First-principles data

- Hf2N2S (space group P-3m1): PET-OMAD-S+D3(BJ) (machine-learned potential) ΔHf -1.99 eV/atom
- CrNiSe2 (space group P-3m1): DFT-PBE (remark: doubtful) net magnetization 0.56 μB per atom
- Hf3ZrO8 (space group P-4m2): DFT-PBE atomic volume 11.3 Å3/atom
- Ta6NbC7 (space group R-3m): PET-MAD-S 1.6 (machine-learned potential) ΔHf -0.73 eV/atom
- Al2PAs (space group R3m), -2.4% biaxial strain in the (11-20) plane: DFT-r2SCAN energy difference ΔE with respect to the unstrained lattice 13.94 meV per atom, average of the two in-plane principal stresses (tension taken as positive) -4.322 GPa
- K4BePAs (space group R3m), +1.12% shear strain between [1-100] and [0001]: DFT-PBE average nearest-neighbour interatomic distance 2.783 Å, minimum distance from Be to its nearest neighbors 1.990 Å, largest Be–ligand distance in the first coordination shell 2.096 Å
- 2H-SiC, wurtzite input cell: GFN1-xTB (tight binding) energy relative to the Pmma phase -538.7 meV per atom
- ZnPtF6 (space group R-3), [11-20] axis strained uniaxially by -0.5%: WC atomic volume 12.2 Å3/atom; vs experiment: unstrained ZnPtF6 (R-3): volume 12.37 Å³/atom (diffraction)